Task: estimate the GGA-PBE result for AlBi₂Sc (space group R3m).
Answer: D_calc 5.683 g cm⁻³, avg. NN distance rNN 2.814 Å, a 4.590 Å, c-axis length 23.53 Å and ⟨dNN⟩ (Bi site, 4-fold coordination) 2.857 Å

In the lab, MoPt2Si3 (Pmc21) shows a = 3.484, b = 9.151, c = 5.482 Å (293 K, diffraction, on the paper's own axes).
Task: estimate the GGA-PBEsol result for MoPt₂Si₃ (space group Pmc2₁) (ε_biax = +1% in the (001) plane).
Answer: a 3.523 Å, unit-cell edge length b 9.236 Å, c-axis length 5.432 Å, D_calc 10.72 g cm⁻³, avg. NN distance rNN 2.441 Å and shortest Mo–X distance (X in the first shell) 2.535 Å

Task: estimate the GGA-PBEsol result for Sn8STe7 (space group Pmmm) (-2% biaxial strain in the (100) plane).
Answer: largest Sn–ligand distance in the first coordination shell 3.218 Å and out-of-plane strain normal to (100) 1.408 %

Q: What does GGA-PBE give for GeO₆Si₂ (space group C222) (-1.6% uniaxial deformation along [100])?
A: The calculated bandgap is 4.45 eV.

Task: estimate the GGA-PBE result for MoO₉W₂ (space group Cmmm).
Answer: calculated lowest direct band-gap energy E_dir 0.543 eV

Q: What does LDA give for In₄NSb₃ (space group Amm2)?
A: The D(E) averaged from about 0.2 eV below to about 0.2 eV above EF is 0.300 states/eV per atom.

Q: What does revPBE+D3(BJ)+U give for delafossite CuLaO₂?
A: The calculated lowest direct band-gap energy E_dir is 3.349 eV.

Task: estimate the GGA-PBE result for O₅TaV (space group P2/m) (with the lattice vectors of TaNbO₅) (remark: doubtful: the gap is so narrow that the bands may be crossed or inverted).
Answer: calculated bandgap 0.13 eV

Q: What does HSE03 give for a nanosheet of ClGePSn (both in-plane lattice constants changed by +1.5%)?
A: The ionisation energy is 5.79 eV.

Q: What does MACE-MPA-0 (machine-learned potential) give for IrPtAl2 (space group P4/mmm)?
A: The compression modulus is 242 GPa.

Task: estimate the MACE-MPA-0 (machine-learned potential) result for NbMnP (space group Pnma) (-3% uniaxial strain along [010]).
Answer: strain energy 4.224 meV per atom and uniaxial stress (tension positive) -3.647 GPa

As measured, FeHO2 (goethite (α), Pnma) has a density of 4.27 g/cm³.
Q: What does LDA give for FeHO₂ (space group Pmn2₁)?
A: The a is 2.750 Å, the unit-cell edge length b is 4.159 Å, the c-axis length is 4.646 Å, the D_calc is 5.553 g cm⁻³, the avg. NN distance rNN is 1.355 Å and the shortest Fe–X distance (X in the first shell) is 1.884 Å.

Q: What does GGA-PBE give for Pt2GeSi (space group Pmc21) (+1.2% uniaxial strain along [001])?
A: The D(E) averaged from about 0.2 eV below to about 0.2 eV above EF is 0.232 states/eV per atom.

Task: estimate the PET-MAD-S 1.6 (machine-learned potential) result for CHf₃N₃Zr (space group Pmm2).
Answer: Voigt–Reuss–Hill shear modulus 148.6 GPa, E_VRH 363.4 GPa, ν (Hill average) 0.223, longitudinal sound speed in the polycrystalline material 5.947 km/s, S-wave velocity of the polycrystalline material 3.552 km/s and θD^el 511.3 K

Measurements on MnPt3 (Pm-3m) find a saturation moment per atom of 1.03 μB (Cu3Au type, 77 K).
Task: estimate the GGA-PBE result for L12 MnPt₃ (space group Pm-3m).
Answer: magnetic moment per atom 1.07 Bohr magnetons per atom

Q: What does r2SCAN+D3(BJ) give for ordered W₀.₅Mo₀.₅PI (space group Pmc2₁) (under uniaxial strain of +2% in the [001] direction, other dimensions fixed)?
A: The avg. NN distance rNN is 2.527 Å, the shortest W–X distance (X in the first shell) is 2.425 Å and the largest W–ligand distance in the first coordination shell is 3.070 Å.

Task: estimate the GGA-PBEsol result for a nanosheet of BiSbTe₃ (both in-plane lattice constants changed by +1.5%).
Answer: strain energy 2.958 meV per atom and avg. in-plane σ2D (tension > 0) 1.065 N/m

Task: estimate the GGA-PBEsol result for Mg4As2Se (space group P-6m2).
Answer: V/N 27.1 Å³/atom

Task: estimate the LDA result for FeMn₂Pd₃ (space group Cmmm) (under +3.6% shear between [100] and [001]).
Answer: magnetic moment per atom 1.77 Bohr magnetons per atom

Task: estimate the LDA result for a nanosheet of HfMoSe₁₀.
Answer: D(E) averaged from about 0.2 eV below to about 0.2 eV above EF 0.400 states/eV per atom

Q: What does PBE+D3(BJ) give for Hf₂Se₆Zr (space group P-3m1)?
A: The V/N is 24.3 Å³/atom.

Q: What does r²SCAN give for InGaAlP3 (space group Cm) (-3% uniaxial strain along [010])?
A: The V/N is 21.6 Å³/atom.

Q: What does HSE06@PBE give for Se₂Si (space group Ibam) (ε_biax = +1.5% in the (100) plane)?
A: The calculated lowest direct band-gap energy E_dir is 2.796 eV.

Task: estimate the GGA-PBEsol result for Cs2SnBrI5 (space group I4mm) (-1.2% biaxial strain in the (001) plane).
Answer: a 8.027 Å, c-axis length 11.57 Å, D_calc 4.894 g cm⁻³, avg. NN distance rNN 3.071 Å, shortest Br–X distance (X in the first shell) 2.650 Å and largest Br–ligand distance in the first coordination shell 2.650 Å